Calculated properties

Calculations on CaZrO3 (calcium zirconate) in Cm with HSE06@PBE yield a calculated lowest direct band-gap energy E_dir of 5.004 eV. Calculations on BiTeCl (bismuth tellurochloride) in P63mc (+1.5% uniaxial strain along [0001]) with HSEsol yield a calculated lowest direct band-gap energy E_dir of 1.817 eV. Measurements on BiTeCl (P63mc) find a band gap of 0.77 eV (an absorption edge that doping may raise slightly, at 5 K, by infrared transmission, on thin flakes). With RPBE, we obtain for Sc3BN4 in Pm (at 9 GPa) a calculated lowest direct band-gap energy E_dir of 1.031 eV. With GGA-PBEsol, we obtain for Al2PSb in R3m (-1.5% biaxial strain in the (10-10) plane) a calculated lowest direct band-gap energy E_dir of 0.274 eV. With HSE06@PBE, we obtain for Mg3ZnO4 in Cm a calculated lowest direct band-gap energy E_dir of 4.219 eV. Calculations on SnSe2 (tin diselenide) in Ibam with HSE06@PBE yield a calculated lowest direct band-gap energy E_dir of 2.094 eV. When SnSe2 (CdI2 type (C6), P-3m1) is measured, the smallest direct gap is 1.62 eV (direct transition, optical absorption). Calculations on LiBO2 (lithium metaborate) in P21/c (-0.75% uniaxial strain along [001]) with HSE06@PBE yield a calculated lowest direct band-gap energy E_dir of 7.511 eV. Experiment gives unstrained LiBO2 (P21/c) an optical gap of 7.56 eV (vacuum-UV transmission cutoff). Calculations on Hg3MgGe2Se8 in C2 (-0.8% biaxial strain in the (001) plane) with PBEsol+D3(BJ) yield a calculated lowest direct band-gap energy E_dir of 0.416 eV. With HSE06@PBE, we obtain for PdZnO2 in Pmna (+1% biaxial strain in the (010) plane) a calculated lowest direct band-gap energy E_dir of 2.809 eV. Calculations on a 2D sheet of KI (potassium iodide) with GGA-PBE yield a calculated lowest direct band-gap energy E_dir of 4.056 eV. Calculations on In3AlCd2O8 in R-3m with HSE06@PBE yield a calculated lowest direct band-gap energy E_dir of 2.473 eV. With HSE03, we obtain for GeZnSSe in P-6m2 (remark: doubtful: the step to a band edge, which was taken from another method's bands, may not hold here) a calculated lowest direct band-gap energy E_dir of 0.828 eV.